formula	symmetry	system	experimental value	functional	remark	result
Bi₃AsSe₆	-	2D sheet, uniaxially strained by +4.8% along a shortest lattice vector, transverse dimensions unchanged	-	DFT-PBE	-	energy relative to the unstrained cell 12.56 meV/atom; uniaxial stress, positive in tension 2.891 N/m
MgCdF4	Cmmm	+1.5% biaxial strain in the (010) plane	-	PET-OMAD-S (machine-learned potential)	-	lowest optical phonon at the zone centre (negative if imaginary) 51.42 cm⁻¹
HfZrTi2S8	P3m1	+4.5% biaxial strain in the (0001) plane	-	HSEsol	-	calculated smallest direct gap 0.764 eV
orthorhombic NiGe	Pnma	-0.8% biaxial strain in the (001) plane	-	DFT-PBEsol	-	density of states within about 0.2 eV of the Fermi level 0.299 states/eV per atom
GeSn2S3Se3	P3m1	-	-	rev-vdW-DF2	-	density 5.035 g/cm³; mean distance to the nearest neighbour 2.614 Å; lattice constant a 3.697 Å; lattice constant c 17.92 Å; mean distance from the Ge site to its 6 nearest neighbours 2.610 Å
AlScO₃	R32, rhombohedral	-	AlScO3 (perovskite, Pnma): shear modulus 140 GPa (isotropic aggregate)	DFT (LDA)	-	shear modulus (Hill average) 111.5 GPa; Young's modulus (Hill average) 287.2 GPa; elastic constant C11 399.4 GPa; elastic constant C12 174.0 GPa; elastic constant C13 141.2 GPa
SiGe	P6̄m2, hexagonal	-	-	GFN1-xTB (tight binding)	-	volume 23 Å³/atom
cubic TiBaO₃	-	-	band gap 3.41 eV (thermal gap from high-temperature equilibrium conductivity (above 600 C), conductivity minimum vs PO2)	GW (G0W0 from PBE)	-	calculated band gap 3.0 eV
Sc2InGaN4	P2/m	-	-	DFT (LDA)	-	formation energy -1.4 eV/atom
ZrSSe	P3m1, trigonal	-	-	DFT (LDA)	-	shear modulus (Hill average) 27.44 GPa; Young's modulus (Hill average) 66.71 GPa; elastic constant C11 128.0 GPa; elastic constant C12 26.82 GPa; elastic constant C13 9.18 GPa
NbZrHf₂O₈	Pmm2, orthorhombic	+1% [100] uniaxial strain	-	DFT-PBE	doubtful	density of states within about 0.4 eV of the Fermi level 0.257 states/eV per atom
Ga₃In₂As₅	Imm2, orthorhombic	(001) biaxial strain, ε = -2.4%	Ga0.6In0.4As (alloy, F-43m): band gap 0.9 eV (polycrystal, direct, n-type, extrapolated to 0 K, optical absorption)	HSE06+D3(BJ)	-	calculated band gap 0.9 eV
CoPb3S4	Cmmm	on the lattice of SnPb3S4	-	DFT-PBEsol	-	density of states within about 0.2 eV of the Fermi level 0.547 states/eV per atom; spin polarisation near the Fermi level -91.31 %; largest spin moment on one atom 2.258 μB
γ-AlTi	P4/mmm, tetragonal	-	-	DFT (r2SCAN)	-	lowest optical phonon at the zone centre (negative if imaginary) 278.6 cm⁻¹
Li2GeTeO6	R3	-1.5% biaxial strain in the (11-20) plane	-	PET-OMat-S (machine-learned potential)	-	energy relative to the unstrained cell 4.452 meV/atom; mean in-plane stress, positive in tension -5.050 GPa
GeSi₃O₈	C2/m, monoclinic	-	-	revPBE+D3(BJ)	-	mean electron effective mass 0.44 m_e
Sc₂H₃P₃O₉	P6₃/m, hexagonal	(0001) biaxial strain, ε = +1.2%	unstrained Sc2H3P3O9 (P63/m): volume 13.52 Å³/atom (293 K, diffraction)	DFT-PBE	-	volume 15 Å³/atom
HfSi₃O₈	C2, monoclinic	+0.8% [001] uniaxial strain	-	WC	-	calculated smallest direct gap 5.545 eV
LaOCl	P4/nmm, tetragonal	-	-	DFT-PBE	doubtful	hole mass (harmonic mean over directions) 1.114 m_e
In₂Sc₂YN₅	R3m, rhombohedral	-	-	PET-MAD-S 1.6 (machine-learned potential)	-	bulk modulus 181 GPa
ZnReTaY	F4̄3m, cubic	-	-	MACE-MPA-0 (machine-learned potential)	-	bulk modulus 146 GPa
Mg₂BaP₂	P3̄m1, trigonal	(0001) biaxial strain, ε = +2.25%	-	optB88-vdW	doubtful: the cell isn't fully relaxed	volume 26 Å³/atom
Zr2SSe3	-	sheet	-	DFT-PBEsol	doubtful	mean electron effective mass 0.82 m_e
InAuO	P4/mmm	-	-	DFT (LDA)	-	formation energy -0.1 eV/atom
Cd₂SeTe	C2, monoclinic	-	-	DFT-PBEsol	-	volume 31 Å³/atom
ZrB₂	P6/mmm, hexagonal	keeping the TaB₂ lattice	-	DFT (LDA)	-	density of states within about 0.2 eV of the Fermi level 0.098 states/eV per atom
MnCd₃Rb₄F₁₂	R3̄m, rhombohedral	-	-	DFT (r2SCAN)	-	net magnetic moment 0.2 μB/atom
α-PbF₂	-	-	PbF2 (Fm-3m): band gap 5.84 eV (298 K, reflectance)	DFT (LDA)	-	calculated smallest direct gap 4.393 eV
MoWTa	I4mm, tetragonal	-	-	DFT-PBE	doubtful: it includes the strain energy of another functional's geometry	formation energy -0.1 eV/atom
MoTi₂N₃	P3̄m1, trigonal	at 4.5 GPa	-	SevenNet-0 (machine-learned potential)	-	volume 10 Å³/atom
monoclinic Na₂CO₃	-	(001) biaxial strain, ε = +0.75%	-	PET-OMat-S+D3(BJ) (machine-learned potential)	-	energy relative to the unstrained cell 0.458 meV/atom; mean in-plane stress, positive in tension 0.867 GPa
TiSi4C5	R3m	-1% biaxial strain in the (0001) plane	-	DFT-PBEsol	-	mean electron effective mass 1.04 m_e